With HISS, we obtain for L21 HfInPd2 a theoretical VBM–CBM gap of 0.00 eV. When HfInPd2 (Fm-3m) is measured, the band gap is 0 eV (Heusler, a metal, no gap).

With MS1, we obtain for N2NbRu (No. 26) a density of states within about 0.2 eV of the Fermi energy of 0.391 states/eV per atom.

Calculations on BaKO6Ta2 (No. 225) with HSE06 yield a Poisson's ratio νH in the Hill approximation of 0.258, a speed of sound (longitudinal, polycrystalline) of 6.738 km/s, a vt (polycrystal) of 3.848 km/s and a Debye temperature from elastic constants of 539.5 K.

With PBEsol, we obtain for MgCu2SiS4 (Pmn21) (-3.6% biaxial strain in the (010) plane) a volume of 17.7 Å³/atom. Measurements on unstrained MgCu2SiS4 (Pmn21) find a volume of 18.83 Å³/atom (293 K, diffraction).

Calculations on MoW (No. 131) with optB88-vdW yield a theoretical VBM–CBM gap of 0.00 eV.

Calculations on Be2HgZnSe4 (Cm) with HSE06 yield a formation energy per atom of -0.67 eV/atom.

With LDA, we obtain for C5Mo2Si3 (No. 160) (+2% (0001) biaxial strain) a volume of 11.3 Å³/atom.

Calculations on C15 Cr2Nb (ε_[001] = +1.6%, uniaxial) with r2SCAN (remark: without LO-TO splitting) yield an ω_max(Γ) of 405 cm⁻¹.